DFT results

According to PBEsol, Ge3SiO8 in C2/m (-0.8% uniaxial strain along [100]) has a calculated smallest direct gap of 2.320 eV.
At the PBE level, GaAl5As6 in Cm shows a shortest Ga nearest-neighbour distance of 2.494 angstrom and a longest Ga–X distance (X = first-shell neighbor) of 2.504 angstrom.
At the r2SCAN level, 2H-gallium monoarsenide (+1.2% biaxial strain in the (0001) plane) shows an atomic volume of 23 Å³ per atom. Experimentally, unstrained GaAs (F-43m) has a volume of 22.59 Å³/atom (diffraction).
According to PBE, trigonal Hf₂NbMoN₄ in P3m1 (+1.6% biaxial strain in the (0001) plane, other dimensions held) has a density of electronic states g(E) within roughly 0.2 eV on either side of the Fermi level of 0.525 states/eV per atom, an energy difference ΔE with respect to the unstrained lattice of 9.856 meV atom⁻¹ and an avg. in-plane stress (+ = tension) of 8.383 GPa.
According to r2SCAN+D3(BJ), hexagonal TiReS₄ in P6̄m2 has a net magnetization of 0.1 Bohr magnetons per atom.
According to PBEsol, monoclinic silicon(IV) oxide in C2/c (-4.5% uniaxial strain along [010]) has a lowest zone-center optical phonon frequency (negative if imaginary) of 75.93 cm⁻¹, a mean electronic dielectric constant ε∞ of 2.325 and an orientationally averaged refractive index in the long-wavelength limit of 1.525. As measured, unstrained SiO2 (amorphous) has an electronic permittivity of 2.15 (high-frequency dielectric constant). As measured, unstrained SiO2 (quartz, P3121) has a refractive index of 1.553 (at 589.3 nm, 293 K).
According to rSCAN, orthorhombic W₂RuPt in Pmm2 has a density of electronic states g(E) within roughly 0.2 eV on either side of the Fermi level of 0.747 states/eV per atom and a Fermi-surface average of vF of 4.379 10⁵ m/s.
At the PBE0@PBE level, SrAl2ZrO6 in R32 shows a calculated smallest direct gap of 6.151 eV.
According to r2SCAN, tetragonal CsLiCu₂I₆ in I4̄m2 (at 1.5 GPa) has an a-axis lattice constant of 7.759 angstrom, a unit cell dimension c of 11.37 angstrom, a density of 4.988 g/cc, an average distance from each atom to its closest neighbor of 2.826 angstrom and an average distance from the I site to the atoms in its nearest-neighbour shell of 2.699 angstrom.
At the LDA level, ScAlN2 in C2/m (+1.5% shear strain between [010] and [100]) shows a calculated smallest direct gap of 1.607 eV.
According to vdW-DF-cx, orthorhombic CuBiSe₂ in Pmmn (remark: doubtful: it includes the strain energy of another functional's geometry) has a formation enthalpy of -0.2 eV atom⁻¹. Experiment gives CuBiSe2 (phase not stated) a formation enthalpy of -105.9 kJ/mol (298 K, EMF).
At the PBEsol level, orthorhombic Na₃PAs₂Cl₂ in Fmm2 shows a formation enthalpy of -0.7 eV atom⁻¹.
According to PBE+D3(BJ), hexagonal TaWAs₂Cl₂ in P6̄m2 (at 4 GPa) has a calculated band gap of 0.0 eV.
According to HSE03, rhombohedral GeSi₃ in R3m (-2% biaxial strain in the (0001) plane) has a calculated smallest direct gap of 1.924 eV.
According to PBEsol, Be3TlPBi2 in P-6m2 has a density of electronic states g(E) within roughly 0.2 eV on either side of the Fermi level of 0.360 states/eV per atom.
According to PBE, trigonal SnSi₅C₆ in P3m1 has a formation enthalpy of 0.0 eV atom⁻¹.
According to GFN1-xTB (tight binding), Al2PAs in P3m1 (on the lattice of Ga2PAs) has an elastic constant C44 of 25.09 GPa, a Hill-averaged Poisson ratio of 0.231, a longitudinal wave speed cL in a polycrystal of 5.468 km/s, a vt (polycrystal) of 3.235 km/s and an elastic Debye temperature θD of 374.2 K.
At the PW91 level, a sheet of TaS2 (+0.8% biaxial strain in its plane) shows a calculated band gap of 0.0 eV.
At the PBE level, trigonal InGa₂B₃N₆ in P3m1 (at 1.5 GPa) shows an atomic volume of 9 Å³ per atom.
At the LDA level, tetragonal Cs₃K₂Cl₅ in P4/mmm shows an atomic volume of 29 Å³ per atom.
At the PBE level, AgCu3Co2Sn2 in Amm2 shows a density of electronic states g(E) within roughly 0.2 eV on either side of the Fermi level of 0.702 states/eV per atom, a near-EF spin polarization of -33.54 % and a maximum site-projected spin moment of 0.879 μB.
At the PBE level, rhombohedral In₂GaAlS₆ in R3 shows an effective mass of electrons of 0.09 m₀.
According to r2SCAN+rVV10, orthorhombic PbCaZr₂O₆ in Cmmm (remark: without LO-TO splitting) has a highest-frequency Γ mode without LO–TO splitting of 767 cm⁻¹.
At the PBEsol level, orthorhombic Ga₂AlP₂Sb in Imm2 shows an atomic volume of 23 Å³ per atom.
According to PBE, orthorhombic Ag₂NiSn in Pmm2 (+3% biaxial strain in the (001) plane) has an atomic volume of 18 Å³ per atom.
At the r2SCAN+SOC level, trigonal ScIn₂BN₄ in P3m1 shows a formation enthalpy of -0.4 eV atom⁻¹.
According to PBE, rhombohedral ScInN₂ in R3̄m (+1% biaxial strain in the (0001) plane, other dimensions held) (remark: without LO-TO splitting) has a highest-frequency Γ mode without LO–TO splitting of 579 cm⁻¹.
According to PBE, monoclinic W₇Mo in C2/m has a formation enthalpy of 0.0 eV atom⁻¹.
According to r2SCAN+rVV10, hexagonal PbHgS₂ in P6̄m2 has an atomic volume of 32 Å³ per atom.
At the MACE-MPA-0 (machine-learned potential) level, hexagonal Ti₆AlSiC₄ in P6̄m2 (at 2 GPa) shows an atomic volume of 12 Å³ per atom.
At the PET-MAD-S 1.6 (machine-learned potential) level, rhombohedral Cd₅ZnSe₆ in R3 shows a formation enthalpy of -0.8 eV atom⁻¹.
At the PBE+D3(BJ) level, hexagonal zirconium disulphide in P6₃mc shows an elastic constant C33 of 41.82 GPa and an elastic constant C44 of 7.85 GPa.